According to PET-OMat-S (machine-learned potential), the (100) surface of Sr2LaTaAs4 [C2/m] (21.4 Å film) has a surface energy of 0.95 J/m2.

According to PBEsol, Cd substituting for In (next to 3 In and 11 Li) in Li5In4 [P-3m1] (1 in 16) has a substitution energy of 0.08 eV.

At the PBE+rVV10L level, the (100) face of TaNbO5 [Pmn21] (5.8 Å film) shows an electron affinity of 3.93 eV.

According to PBE, K4Sn3Si9P12 [Pm] has a density of 2.688 g/cm³, a mean distance to the nearest neighbour of 2.461 Å, a lattice constant a of 9.844 Å, a lattice constant b of 3.666 Å, a lattice constant c of 19.46 Å and a β of the conventional cell of 90.72 °.

At the r2SCAN+rVV10 level, a neutral platinum vacancy (VPt) in PtNiAl3 [Cm] (under -0.5% of biaxial strain in the (11-20) plane, 30-atom cell, from the pure elements) shows a formation energy of 3.36 eV.

At the optB88-vdW level, the (001) face of cotunnite-type SrH2 (7.2 Å film) shows a calculated band gap of 3.11 eV.

At the HSE06@PBE level, the (110) face of NaAgCl2 [P4/mmm] (8.3 Å film) shows an electron affinity of 3.17 eV.

According to PBEsol, a (110) film of CoPt (about 11 Å thick, with Al for the outermost Pt) (remark: doubtful) has a spin polarisation near the Fermi level of -69.51 %.

According to PBEsol, ZrSiC2 [R3m] has a lowest optical phonon at the zone centre (negative if imaginary) of 128.4 cm⁻¹.

According to PBE, Hf2ZrSnO8 [P1] (remark: doubtful: the cell and its end members may not have kept one structure) has an energy of mixing from HfZrO4 and HfSnO4 in the P21 structure of 17.36 meV/atom.

At the optB86b-vdW level, a neutral boron interstitial (B_{i}) in C54 TiSi2 [Fddd] (36-atom cell) shows a density of states within about 0.4 eV of the Fermi level of 0.311 states/eV per atom.

According to PBE, the (110) face of zinc-blende InP (6.3 Å film) has an electron affinity of 4.48 eV. In experiments on the (110) surface of InP (F-43m), the electron affinity is 4.4 eV ((110) face, derived from the photoelectric threshold).

At the PBE level, Ca2PdCd [Amm2] shows a volume of 27.1 Å³/atom.

According to r²SCAN, HfTiGeSi3 [C2] has a shortest distance between two atoms of 2.577 Å.

According to PBEsol, a platinum substitutional on nickel (PtNi) in Ni2Cu3 [R-3m] (12.5% Pt) has a lattice constant a of 2.503 Å, a lattice constant c of 30.79 Å, a mean distance from the doped site to its 12 nearest neighbours of 2.531 Å and a change in volume per atom of 2.580 %.

According to PBE, TaSnS3Se [Pm] (remark: doubtful: it includes the strain energy of another functional's geometry) has a formation energy of -0.63 eV/atom.